At the GFN1-xTB (tight binding) level, rhombohedral TiSi₃C₄ [R3m] shows a volume of 11.3 Å3/atom.
According to Stillinger-Weber (force field), rhombohedral ordered Cd₀.₂₅Zn₀.₇₅Se [R3m] has a volume of 23.9 Å3/atom.
According to r2SCAN, CsBaF3 [R3c] has a volume of 24.9 Å3/atom.
At the MN15 level, BaScSiF [P4/nmm] shows a volume of 24.4 Å3/atom.
According to PBEsol, MgSnP2 [I-42d] has a volume of 24.8 Å3/atom.
Experiment gives unstrained CdS (F-43m) a volume of 24.81 Å³/atom (diffraction). According to HSE06, rock-salt CdS [Fm3̄m] ((110) in-plane biaxial strain of -0.5%) has a volume of 20.2 Å3/atom.
According to HSEsol, tetragonal Ba₄MgZn₃Ge₄ [I4̄2m] has a volume of 26.1 Å3/atom.
In the lab, unstrained BN (F-43m) shows a volume of 5.91 Å³/atom (diffraction). According to GFN1-xTB (tight binding), r-BN (uniaxially strained by +3% along [112̄0]) has a volume of 9.4 Å3/atom.
According to PBEsol, zinc-blende SiGe [F-43m] (+2.25% uniaxial strain along [110]) has a volume of 21.5 Å3/atom.
According to r2SCAN, Sc4Si3Ge [Cm] has a volume of 18.3 Å3/atom.
According to r2SCAN+D3(BJ), rhombohedral ZnGa₂Te₄ [R3̄m] has a volume of 29.7 Å3/atom.
According to PET-OMAD-S (machine-learned potential), rhombohedral Y₃N [R3̄c] has a volume of 22.5 Å3/atom.
According to LDA, Mg2Zn3Te5 [I-4m2] has a volume of 28.9 Å3/atom.
At the PET-OMat-S (machine-learned potential) level, cubic Rb₃VSe₄ [I4̄3m] shows a volume of 36.7 Å3/atom.
According to r2SCAN, cubic Hf₃ZrC [Pm3̄m] has a volume of 19.0 Å3/atom.
At the r2SCAN+SOC level, InGaNAs [Pmn21] shows a volume of 18.7 Å3/atom.